Calculated properties

Formula; Space group; Case; Functional; Remark; Result; observed
Ti4InC2As; #187; -; HSE06; -; formation energy -0.92 eV per atom; -
Ba2SSe; #160; -; PBEsol; -; "lowest optical phonon at the zone centre (negative if imaginary) 68.44 cm⁻¹; mean lattice thermal conductivity at 300 K 3.127 W/(m K); lattice thermal conductivity across the c axis at 300 K 3.136 W/(m K); lattice thermal conductivity along the c axis at 300 K 3.108 W/(m K); mean lattice thermal conductivity at 300 K with a single isotope of each element 3.151 W/(m K)"; -
rhombohedral Bi2Se3; R-3m; +1.2% uniaxial strain along [11-20]; GFN1-xTB (tight binding); without LO-TO splitting; highest zone-center phonon 207 cm⁻¹; unstrained Bi2Se3 (R-3m): highest zone-centre phonon = 173 cm⁻¹ (Raman)
Ga4Te3SSe2; #8; -; WC; -; formation energy -0.39 eV per atom; -
TaRu3Al2; #65; -; PET-OMat-S (machine-learned potential); -; lowest optical phonon at the zone centre (negative if imaginary) 119.9 cm⁻¹; -
Ca2ScAg3; #123; -; r2SCAN+D3(BJ)-ATM; -; density of states within about 0.4 eV of the Fermi level 0.673 states/eV per atom; -
MgCu2SiS2Se2; #42; -; r2SCAN; without LO-TO splitting; highest zone-center phonon 467 cm⁻¹; -
HfTiCN; #31; -; PET-MAD-S 1.6 (machine-learned potential); -; formation energy -1.14 eV per atom; -
TeCl3; #8; under 4 GPa pressure; r2SCAN+D3(BJ); without LO-TO splitting; highest zone-center phonon 331 cm⁻¹; -
MgCuVO4; #63; -; PBEsol; -; calculated band gap 1.37 eV; -
BaCdAgGe2; #119; -; r2SCAN; -; "resistivity from phonons at 300 K (in the basal plane) 20.91 μΩ cm; resistivity from phonons at 300 K (along c) 20.68 μΩ cm; electron-phonon coupling constant λ 0.348; electrons' mean free path at 300 K 11.06 nm"; -
LaZn; #221; -; rev-vdW-DF2; -; calculated band gap 0.00 eV; band gap = 0 eV (B2, a metal, no gap)